Calculated properties

AcRh2B2 (Fddd, no. 70) / DFT-r2SCAN / volume 15.8 Å³/atom
KSiHSe (C2/m) / DFT-r2SCAN / volume 22.8 Å³/atom
Ni2Cu5Zn4 (Immm, no. 71) / DFT-r2SCAN / volume 11.8 Å³/atom
Ag2SiSe3 (C2/m, no. 12) / r2SCAN+rVV10 / volume 24.1 Å³/atom
ScAlCO (P63mc) / DFT-HSE06 / volume 11.5 Å³/atom; vs measured: ScAlCO (R-3m): volume = 11.55 Å³/atom (293 K, diffraction)
PbCl2F2 (I4/mmm, no. 139) / r2SCAN+rVV10 / volume 25.9 Å³/atom
ZrAsTe (Immm, no. 71) / r2SCAN+rVV10 / volume 23.7 Å³/atom
CsAlSiO4 (P63, no. 173) / DFT-r2SCAN / volume 16.2 Å³/atom; vs measured: CsAlSiO4 (Pna21): volume = 16.22 Å³/atom (diffraction)